GGA-PBE gives AsInS2Te (space group Imm2) a lowest optical phonon frequency at Γ (imaginary shown as negative) of -155.4 cm^-1.

SevenNet-0 (machine-learned potential) predicts that Ge6Si5C (space group P3m1) has a Hill shear modulus of 31.85 GPa, a polycrystalline Young's modulus (Hill) of 83.10 GPa, a C11 of 102.2 GPa, a C12 of 49.04 GPa, a C13 of 49.64 GPa and a C33 of 144.3 GPa.

GGA-PBEsol gives Cd3ZnSSe3 (space group Cm) a lattice parameter a of 15.51 Å, a lattice constant b of 4.151 Å, a unit-cell edge length c of 7.238 Å, a density ρ of 5.404 g/cc, an average nearest-neighbor distance of 2.508 Å and a β (conventional cell) of 117.7 °.

DFT-LDA predicts that Ba2Pt5Pd5 (space group Cmmm) (under biaxial strain of -2.25% in the (001) plane, other dimensions fixed) has a calculated VBM–CBM gap of 0.0 eV.

r2SCAN meta-GGA predicts that SnSi7C8 (space group R3m) has a directionally averaged hole effective mass (harmonic mean) of 0.608 m₀.

GW (G0W0@PBEsol) predicts that GeSi2 (space group P-3m1) (-1% biaxial strain parallel to (0001)) has a calculated E_g (direct) of 1.934 eV.

Experiment gives unstrained Cu2ZnSnSe4 (I-42m) a volume of 22.93 Å³/atom (diffraction). GGA-PBEsol predicts that kesterite-type Cu2ZnSnSe4 (-1% biaxial strain parallel to (001)) has a V/N of 23 Å³ per atom.

Measurements on BiSCl (Pnma) find a band gap of 1.9 eV (powder). PBE0@PBE predicts that demicheleite-(Cl) (BiSCl) has a calculated E_g (direct) of 3.177 eV.